First-principles data

Mo2WRu3Ni6 (C2/m), -3.6% biaxial strain in the (001) plane by DFT (PBEsol) -> calculated energy gap 0.00 eV
Mo1 S6 W2 (Cm, #8), (001) biaxial strain, ε = +1.2% by MS-B86bl -> calculated energy gap 1.09 eV
Cu1 Ni1 Sn4 (P4/mmm, #123), sheared by +1.2% between the [110] and [001] axes by HSE06 hybrid DFT -> calculated energy gap 0.00 eV
gurimite (barium orthovanadate), -1.5% uniaxial strain parallel to [1-100] by HSE06 hybrid DFT -> calculated energy gap 5.37 eV; vs measured: unstrained Ba3V2O8 (R-3m): optical gap 3.57 eV (powder, diffuse reflectance edge)
Al2 Ga4 In1 N7 (R3m, #160) by HSE06 hybrid DFT -> calculated energy gap 2.59 eV
Ag1 I6 In1 Na1 Y1 (R3, #146), (0001) biaxial strain, ε = +2% by DFT (PBEsol) -> calculated energy gap 2.11 eV
ordered CdTe0.5Se0.5 (P-4m2, #115) by DD-RSH-CAM -> calculated energy gap 1.19 eV
cubic boron monoarsenide (F-43m, #216) by HSE06 hybrid DFT -> calculated energy gap 1.86 eV; vs measured: band gap 1.82 eV (zincblende)
Ag1 As1 Cl6 Na1 (C2, #5) by DFT-LDA -> calculated energy gap 0.00 eV
Tl3TeBr (C2/m), +1.5% biaxial strain in the (100) plane by WC -> calculated energy gap 0.34 eV
Ag1 F2 Na1 (P21/m, #11) by GW (G0W0 from HSE06) -> calculated energy gap 3.96 eV
Cu3Au-type ZnPt3 by HSE06 hybrid DFT -> calculated energy gap 0.00 eV
Al2 Ga1 Zn2 (I4/mmm, #139) by HISS -> calculated energy gap 0.00 eV
Pt2 S3 Se3 Ti1 (P3m1, #156), (0001) biaxial strain, ε = -1.5% by r2SCAN+rVV10 -> calculated energy gap 0.17 eV
Rh3 Ta1 Ti4 (P4/mmm, #123) by r2SCAN meta-GGA -> calculated energy gap 0.00 eV
Ag2 Cs2 S3 Se1 Zr1 (P1, #1) by HSE06 hybrid DFT -> calculated energy gap 2.98 eV